| Crystal | Space group | System | expt. | Method | Remark | Result |
|---|---|---|---|---|---|---|
| MgY2S3 | P-3m1 | - | - | PBEsol+SOC | - | density of states N(E) averaged over approximately EF ± 0.2 eV 0.272 states/eV per atom |
| Hf1 O6 Ta1 Zr1 | I4mm | - | - | r2SCAN meta-GGA | - | mean atomic volume 11 Å³/atom |
| ScMo2AlIn3 | Cm | - | - | HSE06 hybrid DFT | doubtful: it includes the strain energy of another functional's geometry | heat of formation -0.1 eV per atom |
| C8H10INO | P-1 | - | - | rVV10 | - | CBM effective mass 3.12 m₀ |
| Ag1 Nb3 Ta2 | Cmmm | - | - | HSE06 hybrid DFT | - | theoretical energy gap 0.0 eV |
| Ba1 S3 Zr1 | I4/mcm | - | - | HSE06 hybrid DFT | - | C33 158.8 GPa; C44 25.26 GPa; Poisson's ratio (Hill) 0.298; polycrystalline P-wave velocity 5.332 km s⁻¹; speed of sound (shear waves, polycrystal) 2.862 km s⁻¹; Debye temperature from elastic constants 326.3 K |
| Hg1 Mg2 Se2 Te1 | Cm | - | - | optB88-vdW | - | theoretical minimum direct band gap 1.198 eV |
| O6 Sb2 Zn1 | P-31m | - | - | N12 | - | heat of formation -1.4 eV per atom |
| L12 TiCo3 | - | - | volume = 11.80 Å³/atom (diffraction) | r2SCAN meta-GGA | doubtful | mean atomic volume 12 Å³/atom |
| C4Cl3CoO4Si | R3 | - | - | HSE06+D3 | - | mean atomic volume 20 Å³/atom |
| Ga1 Ti5 | Cmmm | - | - | DFT-LDA | doubtful: it includes the strain energy of another functional's geometry | heat of formation -0.2 eV per atom |
| Al2 Bi1 La1 O6 | P-3m1 | on the lattice of LaYAl2O6 | - | evGW0@r²SCAN | - | absorption edge at α = 10 μm⁻¹ 5.501 eV; optical reflectivity at a wavelength of 589 nm 11.50 %; n(589 nm) 2.026; optical extinction coefficient at a wavelength of 589 nm 0.000; n(193 nm) 2.518; optical extinction coefficient at a wavelength of 193 nm 0.522 |
| B6 Nb5 | Cmmm | +1% biaxial strain in the (001) plane | - | r2SCAN meta-GGA | - | longest Nb bond length in the first coordination shell 2.608 Å; out-of-plane strain ε⊥ for the (001) orientation -0.639 % |
| Al1 Cu3 Pt1 | Imm2 | - | - | HSE06 hybrid DFT | - | heat of formation -0.4 eV per atom |
| S4 Zr5 | I4/m | at 5 GPa | - | r2SCAN meta-GGA | - | lattice parameter a 10.02 Å; unit-cell edge length c 3.513 Å; crystal density 5.504 g/cc; average nearest-neighbour interatomic distance 2.638 Å; shortest S–neighbor distance in the first coordination shell 2.629 Å; longest S bond length in the first coordination shell 2.710 Å |
| Bi1 Fe1 O6 Pb2 | Fm-3m | - | - | MS1 | - | theoretical energy gap 0.0 eV |